{"formula": "ZrNbSn2Se8", "sg": "Pm, No. 6", "xc": "rev-vdW-DF2", "volume per atom [Å^3/atom]": 25.7}
{"formula": "LaLuAl2O6", "sg": "P-3m1", "xc": "HSE", "volume per atom [Å^3/atom]": 12.4}
{"formula": "Hf3Zr3PdSb2", "sg": "P-62m, No. 189", "case": "biaxially strained by +1.5% in the (0001) plane", "xc": "GGA-PBEsol", "volume per atom [Å^3/atom]": 21.3}
{"formula": "Bi3Sb2Se", "sg": "Immm, No. 71", "xc": "HSE", "volume per atom [Å^3/atom]": 30.4}
{"formula": "MoO3", "sg": "P-421m, No. 113", "experimental value": "MoO3 (Pnma): volume = 12.69 Å³/atom (diffraction)", "xc": "PET-OMAD-S (machine-learned potential)", "volume per atom [Å^3/atom]": 14.0}
{"formula": "YO2", "sg": "Fm-3m, No. 225", "experimental value": "YO2 (P21/c): volume = 17.16 Å³/atom (diffraction)", "xc": "r²SCAN", "volume per atom [Å^3/atom]": 13.2}
{"formula": "MnGaSn", "sg": "I4/mmm, No. 139", "case": "AFM stacking of FM (001) layers", "xc": "GGA-PBEsol", "volume per atom [Å^3/atom]": 16.8}
{"formula": "FeBr2", "sg": "C2/m, No. 12", "experimental value": "FeBr2 (P-3m1): volume = 25.63 Å³/atom (293 K, diffraction)", "xc": "rVV10", "remark": "not the ground state", "volume per atom [Å^3/atom]": 25.1}
{"formula": "AgCuMgSiS4", "sg": "I-4", "xc": "r²SCAN", "volume per atom [Å^3/atom]": 20.0}
{"formula": "Ga8N3Sb5", "sg": "P3m1, No. 156", "xc": "PET-OMAD-S (machine-learned potential)", "volume per atom [Å^3/atom]": 21.5}
{"formula": "ScSbSe3", "sg": "P21/m, No. 11", "xc": "r²SCAN+D3(BJ)", "volume per atom [Å^3/atom]": 26.2}
{"formula": "Zr2FeGaC", "sg": "P4/mmm, No. 123", "xc": "r²SCAN", "remark": "not the ground state", "volume per atom [Å^3/atom]": 15.8}